DFT results

| Compound | Space group | Case | Method | Theoretical band gap [eV] | measured |
|---|---|---|---|---|---|
| Pb₃Nb₄O₁₃ | #160 | - | r²SCAN | 3.20 | Pb3Nb4O13 (phase not stated): band gap = 2.95 eV |
| Ge₂O₃Te | #46 | - | r²SCAN | 2.31 | - |
| beta-AgI₃O₈ | - | - | HSE | 3.64 | - |
| InSn2F5 | P-1 | - | HSE | 3.33 | - |
| Ti₂O₃F₂ | #65 | - | HSE | 4.23 | - |
| β-lithium phosphate | #31 | - | HSE | 8.09 | Li3PO4 (Pnma): optical gap = 8.37 eV (single crystal, 78 K, optical absorption edge at K = 100 cm-1) |
| barium oxide | #194 | - | DD-r2SCANH with spin-orbit coupling | 4.56 | BaO (Fm-3m): band gap = 4.2 eV (single crystal) |
| CdPtF6 | R-3 | - | HSE | 4.45 | - |
| Ag₂CuSbTe₄ | #121 | - | r²SCAN | 0.00 | - |
| thallium(I) nitrate | #160 | - | HSE | 4.50 | - |
| BaHgSn | #194 | - | HSE | 0.00 | - |
| LiBiOS | #129 | - | r2SCAN+rVV10 | 1.05 | - |
| RbCu₂RhBr₆ | #162 | - | r2SCAN+rVV10 | 0.53 | - |
| Cs2CrCl6 | I4/mmm | - | r²SCAN | 0.32 | - |
| KSi₂N₃ | #9 | - | HSE | 4.08 | - |
| HgXe₃ | #194 | - | DD-r2SCANH with spin-orbit coupling | 6.76 | - |
| AgHg₂GaTe₄ | #8 | - | HSE06+D3 | 0.38 | - |
| ZnTa2O6 | R3 | - | GW (G0W0@r2SCAN) | 5.26 | ZnTa2O6 (Pbcn): band gap = 4.36 eV |
| Hg₃BO₃ | #148 | - | r²SCAN | 1.65 | - |
| Th2ZnSi3 | P-6m2 | - | r²SCAN | 0.00 | - |
| Lu₂OBrCl₅ | #8 | spin-restricted | rev-vdW-DF2 | 2.33 | - |
| BaCaSn | #62 | - | HSE | 0.63 | - |
| K₂HgTe₂ | #12 | - | r2SCAN+rVV10 | 1.99 | - |
| sodium hexafluorohafnate | #14 | - | r²SCAN | 7.91 | - |